Simulation summary

r2SCAN meta-GGA run on ilmenite cadmium metastannate in R-3 finished: density = 7.13 g/cm³, E_hull (compound itself excluded from the hull) = 1 meV atom⁻¹, atomization energy per atom = 4.21 eV/atom [measured: CdSnO3 (perovskite type, Pnma): density = 7.615 g/cm³ (X-ray cell volume)]
r²SCAN+U run on ZnNiAs2O7 in P21/c finished: maximum local moment m_max = 1.69 μB, net magnetization = 0.00 T, energy of the lowest non-ferromagnetic order relative to the ferromagnetic state = -2 meV per magnetic atom
r2SCAN meta-GGA run on ordered Mg0.5Cd0.5O in I-42d finished: ε_elec from r2SCAN = 3.88
HSE06 hybrid DFT run on ordered Mg2.5Zn0.5N2 in Pmmn finished: computed bandgap = 2.06 eV
the study of doping limits (r²SCAN+rVV10, against HSE06's band edges) run on Mg2Al2Te2S3 in P-3m1 finished: n-type doping limit below the CBM = 0.454 eV, p-type doping limit above the VBM = 1.25 eV
r2SCAN meta-GGA run on YAg3Te3 in R-3 finished: E_form = -0.67 eV/atom
r2SCAN meta-GGA run on gadolinium phosphide (GdP5) in P21/m finished: modulus of rigidity = 43 GPa, E-modulus = 106 GPa
r2SCAN meta-GGA run on Hf15RhC8N8 in P1 finished: modulus of rigidity = 170 GPa, E-modulus = 412 GPa
HSE06 with spin-orbit coupling run on Bi4Te3S3 in R3m finished: HSE06 band gap including spin-orbit coupling = 0.00 eV [measured: Bi2Te1.5S1.5 (alloy, R-3m): band gap = 0.2 eV (ARPES at 10-80 K)]
RPBE run on Hf3BN2 in Immm finished: RPBE-calculated nitrogen adsorption energy ΔE_N* = -0.92 eV
HSE06 hybrid DFT run on magnesium hafnium nitride (Mg4HfN4) in Cmcm finished: computed minimum direct band gap = 2.92 eV, computed Eg (with SOC) = 2.87 eV
r²SCAN, against HSE06's band edges run on beryllium diphosphide in C2/c, vanadium replacing phosphorus finished: donor energy level below the bottom of the conduction band = 0.73 eV, deepest defect level measured from the nearest band edge = 0.73 eV